Computed values

## CdCl2 (R-3m), sheet, 3 layers
r2SCAN+D3(BJ) results
mean nearest-neighbour distance: 2.643 Å
thickness between the outermost atoms: 14.65 Å
avg. interlayer spacing: 5.877 Å

## Na3ScCl6 (P21/c), (010) surface, 10.8 Å film
RPBE results
electron affinity: 3.4 eV

## Mg2GeSiN4 (Pc), C substituting for N (site 1 of 4), 1 in 16
DFT-LDA results
length of lattice vector a: 5.043 Å
unit-cell edge length b: 5.408 Å
lattice parameter c: 8.243 Å
⟨d⟩ from the doped site to its 4 NNs: 2.017 Å
relative change in mean atomic volume: 1.173 %

## monoclinic ordered In0.8Al0.2P0.4As0.6 (Cm, no. 8)
r2SCAN meta-GGA results
E_form: -0.4 eV/atom

## GeSiN2O (P21)
SevenNet-0 (machine-learned potential) results
E_form: -1.1 eV/atom

## Cu (Fm-3m), (001) surface, 21.7 Å film
DFT (PBE) results
mean nearest-neighbour distance: 2.563 Å
slab thickness d between the centres of the outermost atoms: 19.94 Å
minimum interatomic distance: 2.537 Å

## HfZrTi4N6 (C2/m), (100) surface, 13.8 Å film
DFT (PBEsol) results
DOS within ~0.2 eV of EF: 0.379 states/eV per atom

## chalcopyrite AgGaS2 (I-42d), neutral Ag-on-Ga antisite, 32-atom cell
DFT (PBE) results
remark: doubtful
net spin magnetization integrated over the cell: 0.381 μ_B
largest single-site spin moment (m_max): 0.027 μ_B

## rhombohedral BrCs4P (R-3m, no. 166), (11-20) surface plane, film thickness 15.6 Å
r2SCAN meta-GGA results
remark: doubtful: it includes the strain energy of another functional's geometry
surface energy per unit area: 0.1 J/m2

## monoclinic Al2Se3 (aluminum selenide) (Cc, no. 9), (010) surface plane, film thickness 6.7 Å
PBE0@PBE results
electron affinity: 3.1 eV

## ZnAlInSe4 (I-4)
DFT (PBE) results
E_form: -0.7 eV/atom

## tetragonal NiCuAl2 intermetallic (P4/mmm, no. 123)
DFT (PBEsol) results
DOS within ~0.2 eV of EF: 0.229 states/eV per atom

## monoclinic Ru3Co intermetallic (C2/m, no. 12)
r2SCAN meta-GGA results
DOS within ~0.2 eV of EF: 1.017 states/eV per atom

## rock-salt TaC (Fm-3m), (001) surface, 11.2 Å film
r2SCAN meta-GGA results
mean nearest-neighbour distance: 2.181 Å
slab thickness d between the centres of the outermost atoms: 9.075 Å
minimum interatomic distance: 2.101 Å

## monoclinic ordered Ga0.4Al0.6Sb (Cm, no. 8), neutral vacant Sb site (Va_Sb) (site 2 of 5), 30 atoms per supercell, pure elements as reference
r2SCAN meta-GGA results
defect formation enthalpy ΔHf: 3.9 eV

## Bi2S3 (R-3m), sheet, 1 layer
rev-vdW-DF2 results
E_vac − E_VBM: 6.6 eV

## rhombohedral Zn2HfSnO6 (zinc hafnium tin oxide) (R3, no. 146), neutral vacant Hf site (Va_Hf), simulation box of 40 atoms
HSE06 hybrid DFT results
calculated largest spacing between adjacent energy levels near the Fermi level: 2.487 eV
calculated electronic gap between occupied and empty levels: 0.000 eV
net spin magnetization integrated over the cell: 4 μ_B
largest single-site spin moment (m_max): 0.641 μ_B

## monoclinic ordered In0.2Al0.8P (Cm, no. 8), neutral native Al interstitial (Al_i), simulation box of 30 atoms
DFT-LDA results
remark: doubtful
net spin magnetization integrated over the cell: 0.000 μ_B
largest single-site spin moment (m_max): 0.000 μ_B

## α-MoO3 (Pnma, no. 62)
optB88-vdW results
calculated minimum vertical band gap: 2.721 eV
lab value: MoO3 (orthorhombic alpha-MoO3, Pnma): smallest direct gap = 3.2 eV (nanostructure, diffuse reflectance spectroscopy)

## rhombohedral ordered Mg0.5Zn0.5O (R3m, no. 160), (11-20) surface plane, film thickness 8.2 Å
DFT (PBEsol) results
E_vac − E_VBM: 5.3 eV

## cubic Ta2NbIr intermetallic (Fm-3m, no. 225), neutral vacant Ir site (Va_Ir), 32 atoms per supercell, pure elements as reference
PET-MAD-S 1.6 (machine-learned potential) results
defect formation enthalpy ΔHf: 4.6 eV

## LaCl3 (lanthanum chloride), (0001) surface slab, ~9 Å thick, outermost Cl replaced by Br
DFT (PBE) results
mean nearest-neighbour distance: 2.877 Å
thickness between the outermost atoms: 7.306 Å
separation between a replacement atom and the closest atom in the rest of the thin film: 2.911 Å

## Al6P2As3Sb (Cm), (010) surface, 6.1 Å film
DFT (PBEsol) results
remark: doubtful: it includes the strain energy of another functional's geometry
surface energy per unit area: 0.8 J/m2

## theta-Al2O3 (C2/m, no. 12), (110) surface plane, film thickness 8.6 Å
DFT (PBEsol) results
E_vac − E_VBM: 6.6 eV

## Ga2Al3As5, (100) film, about 8 Å thick ({110} on the underlying cubic axes)
DFT (PBEsol) results
calculated minimum vertical band gap: 1.115 eV

## SnGe3S5Se3, sheet
revPBE results
remark: doubtful
E_vac − E_VBM: 5.6 eV

## antifluorite Na2S (Fm-3m), neutral Na vacancy, 48-atom cell
DFT (PBEsol) results
mean outward displacement of first-shell atoms from the defect site: 0.175 Å
maximum atomic displacement in the host lattice: 0.214 Å

## rhombohedral ordered Sn0.5Ge2.5N4 (R-3m, no. 166), O incorporated on the N sublattice (O_N) (next to 4 Ge), 1 out of 16
DFT (PBEsol) results
ΔE_sub: -1.5 eV

## Al2PAs (P3m1), neutral H interstitial, 48-atom cell
DFT (PBEsol) results
maximum atomic displacement in the host lattice: 0.632 Å

## monoclinic ordered Sn0.1Ge0.7Si0.2 (Cm, no. 8)
GFN1-xTB (tight binding) results
DOS within ~0.4 eV of EF: 0.077 states/eV per atom

## PdCo3 (P-6m2)
DFT (PBEsol) results
calculated electronic band gap: 0.0 eV

## monoclinic Mo2CoS4 (molybdenum cobalt sulfide) (C2/m, no. 12), (100) surface plane, film thickness 5.5 Å
DFT (PBEsol) results
mean nearest-neighbour distance: 2.187 Å
slab thickness d between the centres of the outermost atoms: 4.615 Å
minimum interatomic distance: 2.169 Å